Computed values

1. N6TiZn3Zr2 (P31m, #157): r2SCANh optical permittivity ε_opt 7.89, frequency of the lowest Γ-point optical mode 101 cm-1, highest phonon frequency at Γ with the non-analytical term correction 750 cm-1
2. triclinic CuWO4 (P-1): HSE06, on the structure from r2SCAN+U optical permittivity ε_opt 4.87; vs observed: electronic permittivity 4.5 (along c, fit to index dispersion from interference fringes)
3. pyrope (Al2Mg3O12Si3): DFT (r2SCAN) optical permittivity ε_opt 2.91, lowest optical phonon frequency 120 cm-1, highest phonon frequency at Γ with the non-analytical term correction 1068 cm-1, reciprocal effective permittivity for polarons (1/ε∞ − 1/ε0) 0.267
4. Ge4SiO4TeSe5 (P-4): DFT (r2SCAN) optical permittivity ε_opt 3.45, frequency of the lowest Γ-point optical mode 21 cm-1, highest phonon frequency at Γ with the non-analytical term correction 1008 cm-1
5. S2SnZn (P6_3mc, #186): r2SCANh optical permittivity ε_opt 7.40, frequency of the lowest Γ-point optical mode 36 cm-1, highest phonon frequency at Γ with the non-analytical term correction 345 cm-1
6. BBe2CuS4 (Pmn2_1, #31): DFT (PBEsol) optical permittivity ε_opt 6.79, frequency of the lowest Γ-point optical mode 97 cm-1, highest phonon frequency at Γ with the non-analytical term correction 713 cm-1, mean wavenumber of the polar vibrational modes 569 cm-1
7. Y2O2Te (P-3m1): DFT (r2SCAN) optical permittivity ε_opt 5.95, frequency of the lowest Γ-point optical mode 114 cm-1, highest phonon frequency at Γ with the non-analytical term correction 573 cm-1
8. Ta2V4O9 (P-3c1): HSE06, on the structure from r2SCAN+U optical permittivity ε_opt 6.72
9. Ge5S8Se8Si3 (P222, #16): HSEsol optical permittivity ε_opt 3.76, frequency of the lowest Γ-point optical mode 30 cm-1, highest phonon frequency at Γ with the non-analytical term correction 623 cm-1
10. gadolinium metaborate (C2/c, #15): HSE06, on the structure from r2SCAN optical permittivity ε_opt 3.08
11. Ba2NiO6U (Fm-3m, #225): HSE06, on the structure from r2SCAN+U optical permittivity ε_opt 4.38
12. Ca3O7Ti2 (Pbcn, #60): DFT (r2SCAN) optical permittivity ε_opt 4.79, frequency of the lowest Γ-point optical mode 61 cm-1, highest phonon frequency at Γ with the non-analytical term correction 817 cm-1, mean wavenumber of the polar vibrational modes 129 cm-1
13. MoO6W (P2_1/c, #14): DFT (r2SCAN) optical permittivity ε_opt 5.44, frequency of the lowest Γ-point optical mode 39 cm-1, highest phonon frequency at Γ with the non-analytical term correction 1050 cm-1, mean wavenumber of the polar vibrational modes 88 cm-1
14. Be15CrO16 (P-4m2, #115): PBEsol+U, on the structure from r2SCAN+U optical permittivity ε_opt 3.50
15. AgAuK2S2 (P2_1/c, #14): r2SCANh optical permittivity ε_opt 3.64, frequency of the lowest Γ-point optical mode 22 cm-1, highest phonon frequency at Γ with the non-analytical term correction 352 cm-1
16. Al4CuH3O8 (R-3m, #166): DFT (r2SCAN) optical permittivity ε_opt 3.56, frequency of the lowest Γ-point optical mode 46 cm-1, highest phonon frequency at Γ with the non-analytical term correction 1982 cm-1, mean wavenumber of the polar vibrational modes 115 cm-1
17. AgBaNbO6Ti (F-43m, #216): hybrid DFT (HSE06) optical permittivity ε_opt 5.66, frequency of the lowest Γ-point optical mode -214 cm-1, highest phonon frequency at Γ with the non-analytical term correction 856 cm-1
18. In4MgSe7 (C2, #5): HSEsol optical permittivity ε_opt 6.24, frequency of the lowest Γ-point optical mode 42 cm-1, highest phonon frequency at Γ with the non-analytical term correction 301 cm-1
19. wurtzite magnesium sulfide: DFT (r2SCAN) optical permittivity ε_opt 3.76, frequency of the lowest Γ-point optical mode 93 cm-1, highest phonon frequency at Γ with the non-analytical term correction 436 cm-1, mean wavenumber of the polar vibrational modes 332 cm-1; vs observed: MgS (rock salt, Fm-3m): electronic permittivity 5.1
20. orthorhombic calcium titanate (Pnma, #62): r2SCANh optical permittivity ε_opt 5.23, frequency of the lowest Γ-point optical mode 4 cm-1, highest phonon frequency at Γ with the non-analytical term correction 832 cm-1; vs observed: electronic permittivity 6 (square of refractive index)
21. Ga2O5Ti (Pnma, #62): DFT (r2SCAN) optical permittivity ε_opt 4.32, frequency of the lowest Γ-point optical mode 49 cm-1, highest phonon frequency at Γ with the non-analytical term correction 803 cm-1
22. TeSe2 (R-3m): HSE06+D3 optical permittivity ε_opt 17.03, frequency of the lowest Γ-point optical mode 43 cm-1, highest phonon frequency at Γ with the non-analytical term correction 240 cm-1
23. Cs2F6Pb (P-3m1, #164): r2SCAN0 optical permittivity ε_opt 2.22, frequency of the lowest Γ-point optical mode 57 cm-1, highest phonon frequency at Γ with the non-analytical term correction 539 cm-1
24. YHfTaO6 (P312): r2SCANh optical permittivity ε_opt 3.99, frequency of the lowest Γ-point optical mode 61 cm-1, highest phonon frequency at Γ with the non-analytical term correction 758 cm-1